GeSi2C2Sn (space group I-4m2), (100) surface, 5.2 Å film; PBEsol (remark: doubtful: the cells may differ in a second way, such as a distortion that only some of them made, so their differences needn't come from the stated change); surface energy: 1.48 J/m²
MgSnAs2 (space group R3m); PET-OMAD-S (machine-learned potential); formation energy: -0.22 eV per atom
ordered GeTe₀.₂₅Se₀.₇₅ (space group R3m, rhombohedral); PBEsol; elastic constant C44: 33.78 GPa; highest zone-centre vibration of the computed cell: 143.0 cm⁻¹; Poisson's ratio (Hill average): 0.237; longitudinal speed of sound in a polycrystal: 3.839 km/s; transverse speed of sound in a polycrystal: 2.254 km/s; elastic Debye temperature: 258.1 K
MoRh (space group R3̄m, rhombohedral), neutral Rh-site vacancy, biaxially strained by -1% in the (0001) plane ({111} in cubic notation), cell of 32 atoms; PBEsol+D3(BJ)-ATM; density of states within about 0.4 eV of the Fermi level: 0.986 states/eV per atom
K2Na3Cl5 (space group I4/mmm), (100) surface, 6.3 Å film; r2SCAN; ionization potential: 6.13 eV
Ca3AsPO8 (space group R3m); HSE06@PBE; calculated band gap: 6.55 eV
ordered Sn₀.₅Ge₀.₅O₂(100) (space group Cmmm, orthorhombic), slab thickness = 6.5 Å; PBE; calculated band gap: 1.21 eV
CoPtNi (space group P3m1, trigonal); PBEsol; longitudinal speed of sound in a polycrystal: 5.336 km/s; transverse speed of sound in a polycrystal: 2.863 km/s; elastic Debye temperature: 412.6 K
ordered Ga₀.₄Al₀.₆(010) (space group Immm, orthorhombic), slab thickness = 4.1 Å; rSCAN; density of states within about 0.2 eV of the Fermi level: 0.550 states/eV per atom
ZnSe, (101̄0)-oriented film, thickness ≈ 10 Å, Te substituted for the outermost Se; HSE06; ionization potential: 5.32 eV
alpha-LiBO₂, neutral B-site vacancy, 32-atom supercell; PBEsol; net spin moment of the cell: 3 μB; largest spin moment on one atom: 0.868 μB
MoW₂O₉ (space group Cmmm, orthorhombic); r2SCAN; highest zone-centre vibration of the computed cell: 978.9 cm⁻¹
ordered Cd₀.₄Zn₀.₆S₀.₈Te₀.₂(112̄0) (space group R3m, rhombohedral), slab thickness = 8.1 Å; PBE; ionization potential: 5.42 eV
CsAgF₃ (space group I4/mcm, tetragonal), Ba on the Cs site, 1 out of 6; r2SCAN; lattice constant a: 6.322 Å; lattice constant c: 8.738 Å; mean distance from the doped site to its 12 nearest neighbours: 2.957 Å; change in volume per atom: -0.593 %
NbMoN₂(112̄0) (space group P3m1, trigonal), slab thickness = 4.4 Å; PBE; work function: 3.78 eV
W3VS4Se4 (space group P-6m2), I substituting for Se (site 2 of 2), 25% I; PBE+D3(BJ); density of states within about 0.4 eV of the Fermi level: 0.311 states/eV per atom; spin polarisation near the Fermi level: -15.32 %; net spin moment of the cell: 0.634 μB; largest spin moment on one atom: 0.600 μB
3R-MoS₂, 2D sheet, 4 monolayers; PBE+D3(BJ) (remark: doubtful); electron affinity: 4.17 eV [experiment: MoS2 (P63/mmc): electron affinity 4 eV]
ordered GeSe₀.₅Te₀.₅ (space group Cm, monoclinic); LDA; calculated widest gap near the Fermi level: 0.424 eV; calculated gap between filled and empty levels: 0.424 eV
CuAlTe₂(110) (space group I4̄2d, tetragonal), slab thickness = 10.8 Å; MS2; calculated smallest direct gap: 1.409 eV [experiment: bulk CuAlTe2 (I-42d): band gap 2.06 eV]
anatase-type ZrO₂(001) (space group I4₁/amd, tetragonal), slab thickness = 13.5 Å; LDA (remark: doubtful: it includes the strain energy of another functional's geometry); surface energy: 1.45 J/m² [experiment: ZrO2 (amorphous): mean surface energy 0.7 J/m² (surface enthalpy, derived from experimental data)]
Al₂BN₃, 2D sheet; revPBE+D3(BJ); highest zone-centre vibration of the computed cell: 1126 cm⁻¹
MgHgSe2 (space group P3m1), (11-20) surface, 4.3 Å film; HSE06@PBE; calculated smallest direct gap: 3.034 eV
Li2CaSiO4 (space group I-42m); PET-MAD-S 1.6+D3(BJ) (machine-learned potential); volume: 10.0 Å³ per atom [experiment: volume 10.33 Å³/atom (diffraction)]
alpha-MoB₂(101̄1) (space group P6/mmm, hexagonal), slab thickness = 4.1 Å; LDA (remark: doubtful: it includes the strain energy of another functional's geometry); surface energy: 2.00 J/m²
Zr6CN3 (space group R3); PBE; lattice constant a: 5.680 Å; lattice constant c: 15.83 Å
SnPtS₂Se₂ (space group Pm, monoclinic), 2D sheet, 2 monolayers; vdW-DF-cx; calculated smallest direct gap: 1.067 eV
ordered Ga₀.₅Al₀.₅N(010) (space group Cm, monoclinic), slab thickness = 4.8 Å; PBE; surface energy: 2.02 J/m²
NaCrSe₂(112̄0) (space group R3̄m, rhombohedral), slab thickness = 3.7 Å; PBE; largest spin moment on one atom: 3.426 μB
HfMoN₂ (space group P6̄m2, hexagonal); PBEsol; lattice constant a: 3.605 Å; lattice constant c: 4.385 Å; density: 10.18 g/cm³; mean distance to the nearest neighbour: 2.081 Å; shortest distance between two atoms: 2.081 Å
VMo3Co4Si4 (space group P-43m); PET-OMat-S (machine-learned potential); volume: 14.0 Å³ per atom
Ba₂TiNbO₆ (space group P4/mmm, tetragonal); PBEsol; density of states within about 0.4 eV of the Fermi level: 0.200 states/eV per atom
AlN; PBE; mean electronic relative permittivity: 4.543; long-wavelength refractive index (mean over directions): 2.131; birefringence (extraordinary less ordinary index): 0.052 [experiment: electronic permittivity 4.6, refractive index 2.15 (infrared)]